crystal & symmetry & system & experiment & functional & result \\
\hline
Nb$_{2}$RuCo & #123 & - & - & r²SCAN+rVV10 & density of states within about 0.2 eV of the Fermi energy 1.159 states/eV per atom; mean magnitude of the group velocity on the Fermi surface 4.198 10⁵ m/s \\
K$_{2}$AuCl$_{4}$ & #123 & - & - & MACE-MPA-0 (machine-learned potential) & Voigt–Reuss–Hill shear modulus 6.78 GPa; Young's modulus (Voigt–Reuss–Hill average) 17.45 GPa; C$_{11}$ 32.85 GPa; C$_{12}$ 5.53 GPa; C$_{13}$ 6.49 GPa; C$_{33}$ 21.96 GPa \\
Rb2TaSI5 & I4mm & on the lattice of Rb2TaSBr5 & - & DFT-HSE06 & nearest-neighbor distance averaged over all atoms 2.864 Å; mean distance between the I site and its first-shell neighbors 2.789 Å \\
RbGaPH & P3m1 & - & - & TASK & electron effective mass 0.19 mₑ \\
Hf$_{2}$Mo$_{3}$VC$_{6}$ & #156 & constrained to the Hf$_{2}$Ta$_{3}$VC$_{6}$ lattice & - & DFT-HSE06 & density of states within about 0.4 eV of the Fermi energy 0.339 states/eV per atom \\
rhombohedral Ba$_{2}$BiTaO$_{6}$ & - & at 15 GPa & Ba2BiTaO6 (R-3): band gap 3.2 eV (film, 40 nm, optical absorption) & revTPSS & calculated VBM–CBM gap 2.22 eV \\
NaNCO & #160 & - & a = 3.576, c = 15.1 Å, density 1.937 g/cm³ (F5_1 type) & DFT-HSE06 & cell length a 3.646 Å; lattice constant c 15.10 Å; mass density 1.863 g/cm³; nearest-neighbor distance averaged over all atoms 1.510 Å \\
TiNbO4 & Cmmm & - & - & SevenNet-0 (machine-learned potential) & atomic volume 11.5 Å3/atom \\